Formula  Symmetry  System  Theory  Remark  Result  experiment
scandium gallium nitride (Sc5GaN6)  P2/m, #10  -  PBEsol  -  theoretical smallest valence-to-conduction band gap at the same k-point 0.196 eV  -
ZrPt2O6  P-31m  -  SCAN  -  theoretical smallest valence-to-conduction band gap at the same k-point 2.047 eV  -
lithium lanthanum bismuth telluride (Li2LaBiTe4)  P2/m, #10  lattice parameters set to Li2YBiTe4 values  LDA  -  theoretical smallest valence-to-conduction band gap at the same k-point 1.378 eV  -
indium gallium aluminum phosphide (In2GaAlP4)  Cm, #8  (100)-plane biaxial strain: -2.4%  HSE06  -  theoretical smallest valence-to-conduction band gap at the same k-point 2.001 eV  -
lanthanum lutetium oxide (La3LuO6)  P3m1, #156  -  r2SCAN+SOC  -  theoretical smallest valence-to-conduction band gap at the same k-point 4.341 eV  -
hafnium tin carbide (HfSn2C3)  P3m1, #156  -  DD-RSH-CAM  -  theoretical smallest valence-to-conduction band gap at the same k-point 2.306 eV  -
silver aluminum gallium oxide (Ag3AlGa2O6)  C2/m, #12  -  OFR2  -  theoretical smallest valence-to-conduction band gap at the same k-point 0.879 eV  -
2H beta-CuCNS  -  (10-10)-plane biaxial strain: -1%  HSE06  -  theoretical smallest valence-to-conduction band gap at the same k-point 3.601 eV  CuCNS (rhombohedral beta-CuCNS, R3m): smallest direct gap 3.84 eV (film, UV-vis absorption)
indium gallium nitride (InGaN2)  P-4m2, #115  (100)-plane biaxial strain: -2%  PBEsol  -  theoretical smallest valence-to-conduction band gap at the same k-point 0.328 eV  In0.5Ga0.5N (alloy, wurtzite, P63mc): band gap 1.75 eV (film, 295 K, optical absorption)
Ga3Ir3TiHf2Mg3  Imm2, #44  -  HISS  -  theoretical smallest valence-to-conduction band gap at the same k-point 1.835 eV  -
In4AlGaN6  Pm  -1% uniaxial strain along [100]  DD-r2SCANH  -  theoretical smallest valence-to-conduction band gap at the same k-point 1.493 eV  -
AlNbO4 (aluminum orthoniobate)  F-43m, #216  -  AM05  -  theoretical smallest valence-to-conduction band gap at the same k-point 5.206 eV  -
IrPSe  Pmn21, #31  -  r²SCAN  -  theoretical smallest valence-to-conduction band gap at the same k-point 1.684 eV  -
potassium carbide (KC)  Immm, #71  -  DD-r2SCANH  -  theoretical smallest valence-to-conduction band gap at the same k-point 6.532 eV  -
PbZn3Se4  P-43m  -  r2SCAN+rVV10+SOC  -  theoretical smallest valence-to-conduction band gap at the same k-point 1.625 eV  -
BiBaPO6  P312, #149  -  DD-RSH-CAM  -  theoretical smallest valence-to-conduction band gap at the same k-point 4.391 eV  -
SnSSe  I212121  on the lattice of GeSSe  HSE06  -  theoretical smallest valence-to-conduction band gap at the same k-point 2.394 eV  -
Zn3CdSe3Te  Pmm2, #25  +1.2% uniaxial deformation along [010]  HSE06  -  theoretical smallest valence-to-conduction band gap at the same k-point 1.747 eV; energy difference ΔE with respect to the unstrained lattice 0.758 meV/atom; uniaxial stress σ (positive in tension) 0.776 GPa  -
NaCa4B3N6  Im-3m  -  AM05  -  theoretical smallest valence-to-conduction band gap at the same k-point 2.834 eV  -
sodium lithium sulfide (NaLi3S2)  P-4m2, #115  -  PBEsol  -  theoretical smallest valence-to-conduction band gap at the same k-point 3.351 eV  -
CuPS3  P42/mnm, #136  under uniaxial strain of +3.6% in the [001] direction, other dimensions fixed  HSE06  -  theoretical smallest valence-to-conduction band gap at the same k-point 2.425 eV  unstrained CuPS3 (P42/mnm): band gap 2.2 eV (298 K, UV-vis diffuse reflectance)
lead hafnium oxide (Pb3Hf2O7)  I4/mmm, #139  -  revPBE0  -  theoretical smallest valence-to-conduction band gap at the same k-point 3.794 eV  -
cadmium mercury zinc sulfide (Cd3HgZn3S7)  R3m, #160  -  r²SCAN  -  theoretical smallest valence-to-conduction band gap at the same k-point 1.084 eV  -
indium aluminum antimonide (In3AlSb4)  Amm2, #38  -  HSE06  -  theoretical smallest valence-to-conduction band gap at the same k-point 0.684 eV  -
Zn2SnSeS3  Cm  -  PBEsol+D3  -  theoretical smallest valence-to-conduction band gap at the same k-point 1.120 eV  -
AgHg2BSe4  I-4  -  r2SCANh  -  theoretical smallest valence-to-conduction band gap at the same k-point 0.581 eV  -
indium aluminum arsenide (In3AlAs4)  Pm, #6  -  WC  doubtful: the gap is so narrow that the bands may be crossed or inverted  theoretical smallest valence-to-conduction band gap at the same k-point 0.026 eV  -
ZrSnPtS6  P3m1  -  DD-RSH-CAM  -  theoretical smallest valence-to-conduction band gap at the same k-point 2.092 eV  -
CdCN2  I-42d  -1.5% biaxial strain in the (100) plane  HSE06  -  theoretical smallest valence-to-conduction band gap at the same k-point 4.151 eV; energy difference ΔE with respect to the unstrained lattice 1.585 meV/atom; average in-plane stress (tensile positive) -0.984 GPa  -
Al2Ga3P3Sb2  R3m, #160  -  r2SCAN+rVV10  doubtful: the gap is so narrow that the bands may be crossed or inverted  theoretical smallest valence-to-conduction band gap at the same k-point 0.070 eV  -
CdMg2S2Se  R3m  -  HSE06  -  theoretical smallest valence-to-conduction band gap at the same k-point 2.573 eV; directional harmonic mean hole mass ⟨1/mh*⟩⁻¹ 0.477 m₀  -
4H-zinc monosulfide  -  +1.2% uniaxial deformation along [11-20]  PBEsol  -  theoretical smallest valence-to-conduction band gap at the same k-point 2.076 eV  unstrained ZnS (4H, P63mc): band gap 3.85 eV